Within DFT (PBEsol), PdCd [Pmma] (on the lattice of PdAg) is found to have a mean NN distance of 2.748 Å and a ⟨d⟩ from the Cd site to its 12 NNs of 2.810 Å.

Within HSE06 hybrid DFT, WRhAl [P3<sub>1</sub>12, #151] is found to have a lowest Γ-point phonon frequency excluding acoustic modes (imaginary reported as negative) of 87.10 1/cm.

Within r2SCAN-L, ordered AgCl<sub>0.75</sub>Br<sub>0.25</sub> [I-42m, #121] is found to have a directionally averaged hole effective mass (harmonic mean) of 0.875 m₀.

CuIrNi2Al4 [Pmm2] was studied in DFT (PBEsol) (remark: without LO-TO splitting), where its highest Γ-point phonon frequency equals 375 1/cm.

Within HSE12, Hg<sub>6</sub>S<sub>5</sub>Se [P31m, #157] (in the Cd<sub>6</sub>S<sub>5</sub>Se lattice) is found to have a calculated direct band gap of 0.729 eV.

Within DFT (PBEsol), Y<sub>2</sub>TiNbGe<sub>2</sub> [P-4m2, #115] is found to have a cell volume per atom of 20 Å³/atom.

Within AM05, K2CaCdBiSb [I212121] (remark: doubtful: it includes the strain energy of another functional's geometry) is found to have an enthalpy of formation of -0.6 eV/atom.

Within DFT (PBEsol), defect chalcopyrite cadmium indium telluride [I-4, #82] (at p = 4 GPa) is found to have a calculated band gap of 0.7 eV. In experiments on CdIn2Te4 (I-4) at ambient pressure, the band gap is 1.15 eV (293 K, indirect, unpolarized, optical absorption).

Nb<sub>2</sub>CrFe [Fm-3m, #225] was studied in DFT (PBEsol) (remark: doubtful), where its ⟨v<sub>F</sub>⟩ equals 2.756 10⁵ m/s.

Pt<sub>2</sub>P<sub>3</sub>N [P2<sub>1</sub>, #4] (uniaxial [010] strain of -3%) was studied in r2SCAN meta-GGA, where its lowest Γ-point phonon frequency excluding acoustic modes (imaginary reported as negative) equals 117.6 1/cm.

Within r2SCAN meta-GGA, BaO (barium oxide) [P6<sub>3</sub>/mmc, #194] is found to have an enthalpy of formation of -2.7 eV/atom. In experiments on BaO (phase not stated), the formation enthalpy is -558.6 kJ/mol (298 K, nonstoichiometric phase).

Cs<sub>2</sub>AgAuCd<sub>2</sub>Se<sub>4</sub> [C2/m, #12] was studied in r2SCAN+D3(BJ)-ATM, where its effective mass of electrons equals 0.31 m₀.

ordered TaSi<sub>0.5</sub>Ge<sub>0.5</sub> [Cmmm, #65] was studied in DFT (PBEsol), where its B<sub>0</sub> equals 184 GPa.

Within r2SCAN meta-GGA, Sc<sub>2</sub>ZrAg<sub>3</sub> [P4/mmm, #123] is found to have a mean density of states in a window of roughly ±0.2 eV centred on E<sub>F</sub> of 0.970 states/eV per atom, a polarization-averaged intraband plasma energy of 4.450 eV, a Drude ħω_p (ab-plane component) of 4.612 eV, a Drude plasma energy ħω_p along the c axis of 4.106 eV, a direction-averaged ρλ of 10.10 10⁻¹⁶ Ω m² and a ρλ figure of merit for basal-plane transport of 9.300 10⁻¹⁶ Ω m².

TiCrSi<sub>4</sub>C<sub>6</sub> [Pmm2, #25] was studied in r2SCAN meta-GGA, where its mass density equals 3.596 g cm⁻³, its mean NN distance equals 1.905 Å, its a-axis lattice constant equals 3.124 Å, its cell parameter along the b axis equals 3.126 Å, its lattice parameter c equals 13.45 Å and its ⟨d⟩ from the Cr site to its 4 NNs equals 1.934 Å.

Within HSE06 hybrid DFT, ordered Ca<sub>0.5</sub>Sr<sub>0.5</sub>F [R-3m, #166] is found to have a B<sub>0</sub> of 40 GPa.

CdCo<sub>2</sub>P<sub>2</sub> [I4/mmm, #139] (biaxial ε<sub>∥</sub> = +0.75%, (100) plane) was studied in r2SCAN meta-GGA, where its mean density of states in a window of roughly ±0.2 eV centred on E<sub>F</sub> equals 0.613 states/eV per atom, its elastic strain energy equals 1.180 meV/atom and its average of the two in-plane principal stresses (tension taken as positive) equals 1.904 GPa.

NaTlS5 [Cm] was studied in r2SCAN meta-GGA, where its mass density equals 3.635 g cm⁻³, its mean NN distance equals 2.320 Å, its a-axis lattice constant equals 10.54 Å, its cell parameter along the b axis equals 8.122 Å, its lattice parameter c equals 4.142 Å and its conventional-cell β equals 92.94 °.

BaGa<sub>2</sub>As<sub>2</sub>O<sub>7</sub> [R32, #155] was studied in TASK, where its directionally averaged hole effective mass (harmonic mean) equals 2.168 m₀.

MoPt<sub>2</sub> [Immm, #71] was studied in BEEF-vdW, where its lowest Γ-point phonon frequency excluding acoustic modes (imaginary reported as negative) equals 104.0 1/cm.

Ba<sub>2</sub>LaBiO<sub>6</sub> [C2/m, #12] (uniaxial [010] strain of -4.5%) was studied in HSE06 hybrid DFT, where its a-axis lattice constant equals 10.76 Å, its cell parameter along the b axis equals 5.909 Å, its lattice parameter c equals 6.353 Å, its mass density equals 7.213 g cm⁻³, its mean NN distance equals 2.242 Å and its distance from lanthanum to the closest atom in its first coordination shell equals 2.335 Å.

PbHgS<sub>2</sub> [P3m1, #156] was studied in DFT (PBEsol), where its directionally averaged hole effective mass (harmonic mean) equals 0.759 m₀.

LaAgCuIn<sub>3</sub> [P-6m2, #187] was studied in DFT (PBEsol), where its mean density of states in a window of roughly ±0.2 eV centred on E<sub>F</sub> equals 0.345 states/eV per atom, its polycrystalline shear modulus in the Voigt-Reuss-Hill approximation equals 36.09 GPa, its E<sub>Hill</sub> equals 93.70 GPa, its elastic constant C<sub>11</sub> equals 116.0 GPa, its elastic constant C<sub>12</sub> equals 51.65 GPa and its elastic constant C<sub>13</sub> equals 56.12 GPa.

Sr2Sb2O2S3 [C2/m] (+2.4% biaxial strain in the (001) plane) was studied in r2SCAN+rVV10, where its calculated direct band gap equals 1.312 eV. Measurements on unstrained Sr2Sb2O2S3 (P21/c) find a band gap of 2.44 eV (powder, diffuse reflectance).